PET-MAD-S 1.6 (machine-learned potential) run on Li2Zn3Te4 in P-43m, +0.8% biaxial strain in the (111) plane finished: energy relative to the unstrained cell = 0.762 meV/atom, mean in-plane stress, positive in tension = 0.554 GPa
HSE06@PBE run on Zn2SeTe in R3m finished: calculated smallest direct gap = 1.234 eV [measured: ZnSe0.5Te0.5 (alloy, F-43m): band gap = 2.3 eV]
PET-OMat-S (machine-learned potential) run on monoclinic Pd2FeNiO4 in C2/m finished: shear modulus (Hill average) = 60.65 GPa, Young's modulus (Hill average) = 160.2 GPa
DFT-PBE run on Tb2MnSb2 in Cmcm finished: volume = 25.3 Å³/atom
DFT-PBEsol run on tetragonal PbTiO3 (remark: doubtful) finished: calculated smallest direct gap = 2.180 eV
DFT-r2SCAN run on monoclinic TaPO in P2_1/c finished: mean distance from the P site to its 4 nearest neighbours = 2.575 Å
DFT (LDA) run on trigonal CrSSe in P3m1, biaxially strained by -4.5% in the (0001) plane finished: magnetic moment = 0.69 μB/atom
PBEsol+U run on stannite Cu2ZnSiSe4 finished: hole mass (harmonic mean over directions) = 0.253 m_e
DFT-PBEsol run on Ga4AlAs5 in I-4, -2.4% biaxial strain in the (001) plane finished: calculated band gap = 0.78 eV [measured: Al0.2Ga0.8As (alloy, F-43m): band gap = 1.76 eV (film, low temperature, -400 mV bias, photocurrent onset)]
MACE-MPA-0 (machine-learned potential) run on orthorhombic AlB2N3 in Cmc2_1, ε_biax = +1.6% in the (010) plane, all other strains zero finished: energy relative to the unstrained cell = 7.458 meV/atom, mean in-plane stress, positive in tension = 9.848 GPa
DFT-PBEsol run on ScNbO4 in I41/a, at 5 GPa finished: volume = 10.4 Å³/atom
WC run on zinc-blende GeC in F-43m, biaxially strained by -2.25% in the (110) plane finished: electron effective mass = 0.32 m_e
PET-OMat-S (machine-learned potential) run on MnFe2Co in P3m1 finished: volume = 10.3 Å³/atom
DFT-PBEsol run on tetragonal Ta2W2TiC5 in I4/mmm finished: density of states within about 0.2 eV of the Fermi level = 0.366 states/eV per atom
rev-vdW-DF2 run on monoclinic MnPTe3 in C2/m, biaxially strained by -3% in the (001) plane finished: lattice constant a = 7.097 Å, lattice constant b = 10.82 Å, lattice constant c = 7.064 Å, density = 6.127 g/cm³, mean distance to the nearest neighbour = 2.475 Å, shortest distance from P to its first shell of neighbours = 2.186 Å
PBEsol+D3 run on trigonal MgZnO2 in P3m1, biaxially strained by +0.75% in the (11-20) plane finished: volume = 11.8 Å³/atom
DFT-PBE run on rhombohedral HfSnS4 in R-3m finished: density = 5.304 g/cm³, mean distance to the nearest neighbour = 2.661 Å, lattice constant a = 4.451 Å, lattice constant c = 23.29 Å, mean distance from the S site to its 10 nearest neighbours = 3.074 Å
DFT-PBE run on cubic Ge7C in P-43m finished: Poisson's ratio (Hill average) = 0.224, Vickers hardness (empirical estimate) = 7.271 GPa, longitudinal speed of sound in a polycrystal = 5.103 km/s, transverse speed of sound in a polycrystal = 3.045 km/s, elastic Debye temperature = 364.9 K
PET-OMat-S (machine-learned potential) run on trigonal Co3Ni4Ge4 in P3m1, biaxially strained by -1% in the (11-20) plane finished: volume = 12.2 Å³/atom
DFT-r2SCAN run on monoclinic LaYTa2O8 in P2 (remark: doubtful: it includes the strain energy of another functional's geometry) finished: formation energy = -3.57 eV/atom
DFT-PBEsol run on MoSi2-type Hf2Cu, +2.4% uniaxial deformation along [001], cell otherwise fixed finished: lowest optical phonon at the zone centre (negative if imaginary) = 121.6 cm⁻¹
LAK run on monoclinic GaAl3AsSb3 in Cm finished: calculated smallest direct gap = 0.850 eV
DFT-r2SCAN run on hexagonal LuAuGe in P6_3mc finished: volume = 20.0 Å³/atom [measured: volume = 19.68 Å³/atom (diffraction)]
DFT-PBE run on rhombohedral WIr3O8 in R-3, biaxially strained by +1.2% in the (0001) plane finished: density of states within about 0.4 eV of the Fermi level = 0.302 states/eV per atom